First-principles data

Within PET-OMat-S (machine-learned potential), Ca₃PBr₃ [Pm3̄m] (-0.5% strain applied along the [001] axis) is found to have a cell volume per atom of 29.2 Å^3/atom. KHCl2 [R-3m] was studied in optPBE-vdW, where its cell volume per atom equals 30.6 Å^3/atom. SrCa3Cu [Pm-3m] was studied in r²SCAN, where its cell volume per atom equals 38.6 Å^3/atom. Within PET-OMAD-S (machine-learned potential), K₄CdP₂ [R3̄m] is found to have a cell volume per atom of 35.0 Å^3/atom. Within PBEsol, Pb₄SnTe₅ [C2/m] is found to have a cell volume per atom of 33.0 Å^3/atom. Within r²SCAN, In₅As₃SO₂ [Pmm2] is found to have a cell volume per atom of 26.3 Å^3/atom. Within HSE06, Ag₂InAlO₂Se₂ [P1] is found to have a cell volume per atom of 19.9 Å^3/atom. Within PET-MAD-S 1.6 (machine-learned potential), Pb2HgSe2Te [P-3m1] is found to have a cell volume per atom of 29.2 Å^3/atom. Sn₃S₂Se₄ [P3̄m1] (under biaxial strain of +4.5% in the (0001) plane) was studied in r2SCAN+rVV10, where its cell volume per atom equals 26.2 Å^3/atom. Experiment gives unstrained ZnS (P63mc) a volume of 19.81 Å³/atom (diffraction). Within PBEsol, wurtzite ZnS [P63mc] (-1% biaxial strain in the (10-10) plane) is found to have a cell volume per atom of 19.0 Å^3/atom. Within PET-OMAD-S (machine-learned potential), In₃Ga₂Bi₅ [R3m] is found to have a cell volume per atom of 35.4 Å^3/atom. HfTaVC₂ [C2] was studied in r2SCAN+D3(BJ), where its cell volume per atom equals 12.8 Å^3/atom.